Simulation summary

FNW (P2₁/c) by r2SCAN → total magnetic moment per atom 0.00 μ_B/atom
Se₇Sn (C2) by r2SCAN+rVV10 → total magnetic moment per atom 0.00 μ_B/atom
W2RuC (P63/mmc) by PET-MAD, harmonic, on a structure that the potential relaxed and DFT didn't → frequency of the softest zone-centre optic mode with a machine-learning interatomic potential (negative when imaginary) 63 1/cm, ML-potential frequency of the top Gamma-point phonon excluding the LO shift 602 1/cm, lowest phonon frequency at cell-doubling wavevectors from a machine-learning potential (negative if imaginary) 36 1/cm, MLIP minimum phonon frequency ω_min (negative if imaginary, otherwise 0) 0 1/cm, highest phonon frequency from a machine-learned interatomic potential 620 1/cm, average vibrational frequency calculated with a machine-learned force field 269 1/cm
Nb₅Si₃ (I4/mcm) by r2SCAN → V/N 16.1 Å^3/atom; vs measured: volume = 16.03 Å³/atom (diffraction)